DFT results

ordered In1.875Al0.125TeS2 (#8) by HSEsol => density 4.44 g/cm³, energy above competing phases 29 meV/atom
HfTi3C2 (P-3m1), interstitial H by DFT-r2SCAN => binding energy of one added H atom 1.12 eV, volume that one added H atom takes up 2.2 Å³, change of the cell's net moment with one H atom added 3.19 μB
PrInO3 perovskite, (121) slab by DFT-r2SCAN => surface energy 1.23 J/m²
Nb3Al2C (P4132) by DFT-r2SCAN => energy of the cheapest swap of two unlike atoms 2.95 eV
Ba8Ca8Mo7SeF56 (P1) by r²SCAN+U => volume 15.1 Å³ per atom
Zr2O(PO4)2 (#64) by r²SCAN+rVV10 => volume 13.2 Å³ per atom; vs experiment: volume 13.06 Å³/atom (diffraction)
YMg4Cu (Cmmm), (110) surface by DFT-r2SCAN => work function 3.50 eV
ordered GeTe0.25Se0.75 (#31) by r²SCAN+rVV10 => density 5.62 g/cm³, energy above competing phases 70 meV/atom, cohesive energy 3.48 eV/atom
LiIrGa2 (Fm-3m), (111) surface by DFT-r2SCAN => surface energy 0.92 J/m²
BiNi2InO6 (#146), element: Ni by PBEsol+U+V => mean U by linear response 8.21 eV, mean V to the ligands by linear response 0.91 eV, d share of the valence-band top by PBEsol+U+V 13 %
La2MgNiO6 (#148), (11-20) slab by r²SCAN+U+rVV10 => semilocal electron affinity 5.06 eV, semilocal ionisation energy 6.73 eV
RuZn4 (#87), (231) slab by DFT-r2SCAN => surface energy 1.30 J/m²